Calculated properties

| crystal | space group | functional | volume [Å³ per atom] | measured |
|---|---|---|---|---|
| monoclinic NiGe(OH)$_6$ | P2$_1$ | r²SCAN+U | 7 | - |
| AgFeO2 | Pna21 | r2SCAN | 14 | AgFeO2 (R-3m): volume = 12.39 Å³/atom (diffraction) |
| rhombohedral Ag$_{14}$Sb$_{12}$O$_{37}$ | R3 | r2SCAN | 13 | - |
| orthorhombic Nb$_2$InC (niobium indium carbide) | Cmcm | r2SCAN | 16 | - |
| tetragonal KRh$_2$Sb$_2$ | I4/mmm | r²SCAN+rVV10 | 25 | - |
| tetragonal Fe$_5$GaAl$_2$ | I4/mmm | r2SCAN | 13 | - |
| rhombohedral ordered Cd$_{0.5}$Zn$_{0.5}$O | R$\bar{3}$m | HSE06 | 11 | - |
| Hf3Ge2N2 | P-3m1 | r2SCAN | 15 | - |